MgMnSe₂ (R3̄m) / r2SCAN / volume 20.4 Å³/atom
Na₃Mg₂SbS₆ (C2/m) / r2SCAN / shear modulus 34 GPa / Young's modulus 83 GPa
Fe2TiSi (Fm-3m), temperature: 300, mass of: Si, mass: 119.0 / Boltzmann equation in r2SCAN, with Si's mass set to 119 / mean lattice thermal conductivity at 300 K by the Boltzmann equation in r2SCAN, with one element's mass changed 32.11 W/(m K) / lattice thermal conductivity in its best direction at 300 K by the Boltzmann equation in r2SCAN, with one element's mass changed 32.11 W/(m K) / lattice thermal conductivity in its worst direction at 300 K by the Boltzmann equation in r2SCAN, with one element's mass changed 32.11 W/(m K) / ratio of the best direction's lattice thermal conductivity to the worst's at 300 K by the Boltzmann equation in r2SCAN, with one element's mass changed 1.00 / mean lattice thermal conductivity with one isotope of each element at 300 K by the Boltzmann equation in r2SCAN, with one element's mass changed 35.41 W/(m K) / mean width of the phonons, as a share of their frequency, at 300 K by the Boltzmann equation in r2SCAN, with one element's mass changed 0.30 %
Sc₇Au₂Se₂ (Imm2) / HSE06 / theoretical band gap 0.00 eV
Ni₂In₃ (P3̄m1) / r2SCAN / resistivity at 300 K of a square wire 8 nm wide in r2SCAN, with any correction for spin-orbit coupling 20.3 μΩ cm / Drude lifetime of the electrons at 300 K in r2SCAN, with any correction for spin-orbit coupling 25.5 fs / phonon-limited resistivity at 77 K by Ziman's formula in r2SCAN, with any correction for spin-orbit coupling 1.21 μΩ cm / plasma energy in r2SCAN, with any correction for spin-orbit coupling 5.18 eV / rise of the phonon-limited resistivity with temperature at 300 K 0.356 % per K / ratio of the highest to the lowest resistivity by direction in r2SCAN, with any correction for spin-orbit coupling 1.48
wallisite TlPbCuAs₂S₅ / the Bethe-Salpeter equation for an X-ray absorption spectrum (on r2SCAN's bands) (remark: at one of S's 5 sites) / cross-section at the first peak of the S K edge by the Bethe-Salpeter equation 0.34 Mb
Y4Ga4O11 (P1) / r2SCAN+rVV10 / formation energy -2.92 eV/atom
KScH2As2O8 (C2/c) / r2SCAN+rVV10 / magnetic moment 0.00 μB/atom
Ge₂Te₃ (P3̄1m) / r2SCAN+rVV10 (remark: without scattering by electrons) / lattice thermal conductivity along a at 300 K by the Boltzmann equation in r2SCAN 2.40 W/(m K) / lattice thermal conductivity along b at 300 K by the Boltzmann equation in r2SCAN 2.40 W/(m K) / lattice thermal conductivity along c at 300 K by the Boltzmann equation in r2SCAN 0.95 W/(m K) / lattice thermal conductivity in its best direction at 300 K by the Boltzmann equation in r2SCAN 2.40 W/(m K)
Tl₆Si₂O₇ (P3̄), (123̄0)-oriented surface / r2SCAN / surface energy 0.20 J/m2
HfTa₃C₄ (Cmmm) / r2SCAN / shear modulus 228 GPa / Young's modulus 551 GPa
sarcopside-type nickel phosphate / Boltzmann equation in r2SCAN+U / share of the lattice thermal conductivity that is tunnelling between modes at 300 K by the Boltzmann equation in r2SCAN+U 3.90 % / mean width of the phonons, as a share of their frequency, at 300 K by the Boltzmann equation in r2SCAN+U 1.46 %
La4SnBi2 (I-42d), (101) surface / PBEsol / surface energy 0.90 J/m2
Zr₃BN (Cmcm) / r2SCAN / shear modulus 93 GPa / Young's modulus 236 GPa
InAsSe (Pnma) / an independent-particle absorption spectrum (r2SCAN, shifted to HSE06's gap) / photon energy at which absorption reaches 1 per μm 1.23 eV / long-wave birefringence by independent particles 0.069 / spread of the onset of absorption between polarisations 0.43 eV / long-wave refractive index by independent particles 3.29 / electronic permittivity by independent particles 10.79 / limiting solar efficiency of a film 50 nm thick 14.8 %
ScOsB₂ (Pnma) / r2SCAN / spread of the superconducting gap over the Fermi surface in r2SCAN 42 % / coherence length without defects 71.1 nm / London penetration depth without defects in r2SCAN 121 nm / product of λ and the phonons' mean square energy in r2SCAN 935 meV² / logarithmic mean energy of the phonons that couple in r2SCAN 27.8 meV
Gd₃InO₆ (R3̄) / r2SCAN, with HSE06's ε∞ / static dielectric constant 12.4
Hf₅Sn₃B (P6₃/mcm) / r2SCAN / formation energy -0.59 eV/atom
Cu4Te5Se (Pmmn) / r2SCAN / phonon-limited resistivity at 300 K along the best direction in r2SCAN 55.67 μΩ cm
double perovskite Sr₂FeSbO₆ (P2₁/c), (112)-oriented surface / r2SCAN+U / surface energy 1.38 J/m2
SnSiSe₃ (C2/m) / r2SCAN+rVV10 / bulk modulus 25 GPa
olivine-type Mg₂SiSe₄, temperature: 300 / Boltzmann equation in the hybrid HSE06 / mean lattice thermal conductivity at 300 K by the Boltzmann equation in HSE06 2.65 W/(m K) / lattice thermal conductivity in its worst direction at 300 K by the Boltzmann equation in HSE06 1.83 W/(m K) / ratio of the best direction's lattice thermal conductivity to the worst's at 300 K by the Boltzmann equation in HSE06 2.05 / mean width of the phonons, as a share of their frequency, at 300 K by the Boltzmann equation in HSE06 2.26 % / share of the lattice thermal conductivity that is tunnelling between modes at 300 K by the Boltzmann equation in HSE06 9.10 %
barium calcium tungstate (Ba₂CaWO₆) (I4/m), temperature: 300 / HSE06 / lattice thermal conductivity along c at 300 K by the Boltzmann equation in HSE06 1.43 W/(m K)
Ag₂Se₃ (Fdd2) / TASK / theoretical band gap 0.52 eV
half-Heusler LiMgBi, gap: G0W0 / MPB, on r2SCAN+rVV10 with the gap of G₀W₀@r2SCAN / shortest wavelength at which a waveguide's dispersion is anomalous 987 nm
SrGa12O19 (P63mc) / HSE06 / theoretical band gap 3.98 eV
AgBi3 (Imm2) / r2SCAN+rVV10 / formation energy 0.16 eV/atom
SnGeO₄ (Cmmm) / r2SCAN+rVV10, averaged at 300 K / mean hole mass 1.49 mₑ
Ti2Pd3Pt3 (P63/mmc) / r2SCAN / magnetic moment 0.00 μB/atom
Ca3(PO4)2 (R-3m) / r2SCAN / bulk modulus 113 GPa [observed: bulk modulus 100.2 GPa (powder, 300 K, synchrotron XRD in diamond-anvil cell to 40 GPa)]
Mg₃ZnS₄ (P4̄3m) / r2SCAN with independent particles and HSE06's gap, at long wavelengths / long-wave birefringence by independent particles 0.000 / long-wave refractive index by independent particles 2.04
ZnGa2GeN4 (Pmn21) / r2SCAN / theoretical least direct gap 2.27 eV [observed: ZnGa2GeN4 (alloy, P63mc): band gap 3.02 eV]